Computed values

We ran PBE on orthorhombic CoAuGe<sub>2</sub> (space group Pmn2<sub>1</sub>, orthorhombic) (-3% uniaxial strain along [100]) and found that its longest distance from Au to its first shell of neighbours is 3.177 Å and its mean transverse strain is 1.313 %.
When Cd2SSe (space group P3m1) (+0.8% biaxial strain in the (10-10) plane) is calculated with PET-OMat-S (machine-learned potential), the energy relative to the unstrained cell is 0.788 meV/atom and the mean in-plane stress, positive in tension is 0.565 GPa.
We ran MACE-MPA-0+D3(BJ) (machine-learned potential) on monoclinic ordered Ga<sub>0.5</sub>Al<sub>0.5</sub>Sb (space group Cm, monoclinic) and found that its shear modulus (Hill average) is 25.98 GPa, its Young's modulus (Hill average) is 67.78 GPa, its Poisson's ratio (Hill average) is 0.305, its Vickers hardness (empirical estimate) is 3.922 GPa, its longitudinal speed of sound in a polycrystal is 4.339 km/s and its transverse speed of sound in a polycrystal is 2.300 km/s. Experiment gives Ga0.5Al0.5Sb (alloy, F-43m) a Knoop hardness of 335 kgf/mm², or 3.29 GPa (polycrystal).
When orthorhombic NiS (space group Cmc2<sub>1</sub>, orthorhombic) is calculated with PBE, the density is 4.684 g/cm³, the mean distance to the nearest neighbour is 2.186 Å, the lattice constant a is 3.489 Å, the lattice constant b is 6.059 Å, the lattice constant c is 6.088 Å and the mean distance from the Ni site to its 4 nearest neighbours is 2.190 Å. When NiS (millerite, R3m) is measured, the density is 5.5 g/cm³ (given as specific gravity).
When rhombohedral CdSnP<sub>2</sub> (space group R3m, rhombohedral) is calculated with LDA, the volume is 24.7 Å³ per atom.
When trigonal TaTi<sub>3</sub>Te<sub>8</sub> (space group P-3m1, trigonal) is calculated with PBE+D3(BJ), the volume is 25.0 Å³ per atom.
When trigonal CdZnSSe (space group P3m1, trigonal) (at 4 GPa) is calculated with LDA, the theoretical band gap is 0.47 eV. Experiment gives Cd0.5Zn0.5S0.5Se0.5 (wurtzite, P63mc) a band gap of 2.43 eV (film, 300 K, optical transmission).
We ran PET-OMat-S (machine-learned potential) on rhombohedral Sc<sub>4</sub>InAl<sub>2</sub>N<sub>7</sub> (space group R3m, rhombohedral) (+1.5% uniaxial strain along [1-100]) and found that its energy relative to the unstrained cell is 2.298 meV/atom and its uniaxial stress, positive in tension is 4.384 GPa.
We ran PBE on trigonal ordered In<sub>0.5</sub>Ga<sub>0.5</sub>P (space group P3m1, trigonal) (+4.5% biaxial strain in the (0001) plane, other dimensions held) and found that its energy relative to the unstrained cell is 41.95 meV/atom and its mean in-plane stress, positive in tension is 5.783 GPa.
We ran CHGNet 0.3.0 (machine-learned potential) on cubic SrSnNbTiO<sub>6</sub> (space group F-43m, cubic) (at 2.5 GPa) and found that its volume is 12.8 Å³ per atom.
We ran PBE+U on tetragonal Ba<sub>2</sub>FeTl<sub>2</sub>O<sub>6</sub> (space group I4/mmm, tetragonal) and found that its largest spin moment on one atom is 3.660 μB.
When monoclinic In<sub>4</sub>P<sub>2</sub>AsSb (space group Cm, monoclinic) is calculated with PBEsol, the lowest optical phonon at the zone centre (negative if imaginary) is 36.46 cm⁻¹.
When PbNi2O3 (space group Cmmm) (at 2 GPa) is calculated with PBEsol, the density of states within about 0.2 eV of the Fermi level is 0.661 states/eV per atom, the spin polarisation near the Fermi level is -28.74 % and the largest spin moment on one atom is 0.217 μB.
When rhombohedral ordered Sn<sub>0.25</sub>Ge<sub>0.625</sub>Si<sub>0.125</sub> (space group R3m, rhombohedral) is calculated with PBEsol, the density of states within about 0.2 eV of the Fermi level is 0.045 states/eV per atom.
When trigonal YLaAl<sub>2</sub>O<sub>6</sub> (space group P-3m1, trigonal) is calculated with PBE, the formation energy is -3.16 eV per atom.
We ran LDA on NaBiO3 (space group R3c) and found that its formation energy is -1.35 eV per atom.
When orthorhombic Pd<sub>3</sub>Cu<sub>3</sub>Sb<sub>2</sub> (space group Pmm2, orthorhombic) is calculated with PET-OMat-S (machine-learned potential), the volume is 15.8 Å³ per atom.
We ran PBEsol on a freestanding sheet of Sn<sub>3</sub>PbO<sub>4</sub> (+1.6% uniaxial strain in its plane, at right angles to a shortest lattice vector, other dimensions held) (remark: doubtful) and found that its ionization potential is 5.42 eV.
When monoclinic LuGa<sub>2</sub>AlO<sub>6</sub> (space group Cm, monoclinic) is calculated with LDA, the mean electron effective mass is 0.33 electron masses.
We ran PBEsol on monoclinic Sr<sub>2</sub>RuNbO<sub>6</sub> (space group C2/m, monoclinic) (+2% uniaxial strain along [010]) and found that its density of states within about 0.2 eV of the Fermi level is 0.331 states/eV per atom, its spin polarisation near the Fermi level is -71.22 %, its largest spin moment on one atom is 0.751 μB, its energy relative to the unstrained cell is 2.769 meV/atom and its uniaxial stress, positive in tension is 3.773 GPa.
We ran LDA on orthorhombic Na<sub>2</sub>GeO<sub>3</sub> (space group Cmc2<sub>1</sub>, orthorhombic) (at 20 GPa) and found that its volume is 9.4 Å³ per atom. When Na2GeO3 (Cmc21) at ambient pressure is measured, the volume is 13.83 Å³/atom (diffraction).
When Ca2HfSnO6 (space group Fm-3m) (at 4.5 GPa) is calculated with optB88-vdW, the hole mass (harmonic mean over directions) is 1.201 m_e.
We ran PBE on trigonal BeCdZnTe<sub>3</sub> (space group P3m1, trigonal) and found that its hole mass (harmonic mean over directions) is 0.257 m_e.
When AlB3P4 (space group Pmm2) is calculated with PBE (remark: doubtful: it includes the strain energy of another functional's geometry), the formation energy is 0.07 eV per atom.
We ran LDA+U on orthorhombic WVO<sub>4</sub> (space group Cmmm, orthorhombic) and found that its density of states within about 0.2 eV of the Fermi level is 0.229 states/eV per atom, its spin polarisation near the Fermi level is 47.09 % and its largest spin moment on one atom is 1.829 μB.
When fcc Ir (space group Fm-3m) is calculated with vdW-DF-cx, the elastic constant C44 is 280.3 GPa. Measurements on Ir (Fm-3m) find a C44 of 256 GPa (single crystal, 300 K).
We ran PBE+D3 on trigonal ordered In<sub>0.5</sub>Al<sub>0.5</sub>N (space group P3m1, trigonal) (+3.6% shear strain between [1-100] and [0001]) and found that its theoretical band gap is 0.33 eV. In the lab, In0.5Al0.5N (alloy, wurtzite, P63mc) shows an optical gap of 2.56 eV (film, sputtered on sapphire, degenerate n-type 10^20-10^21 cm-3, Burstein-Moss shifted).
We ran SCAN on W and found that its bulk modulus is 329 GPa. As measured, it has a bulk modulus of 311 GPa (293 K).
When monoclinic Mg<sub>2</sub>Zn<sub>2</sub>SeTe<sub>3</sub> (space group Pm, monoclinic) (+2% biaxial strain in the (001) plane) is calculated with B3LYP, the theoretical smallest direct gap is 2.020 eV.
We ran rev-vdW-DF2 on Ge3SSe5 (space group P3m1) and found that its formation energy is -0.15 eV per atom.
We ran PBE0 on orthorhombic Ba<sub>2</sub>SrTi<sub>3</sub>O<sub>9</sub> (space group Pmm2, orthorhombic) (-1% uniaxial strain along [010]) and found that its theoretical band gap is 4.07 eV.
We ran LDA on hexagonal PtNi (space group P-6m2, hexagonal) and found that its net magnetic moment is 0.53 μB per atom. In the lab, Ni0.5Pt0.5 (alloy, Fm-3m) shows a saturation moment per atom of 0.22 μB (average moment per atom).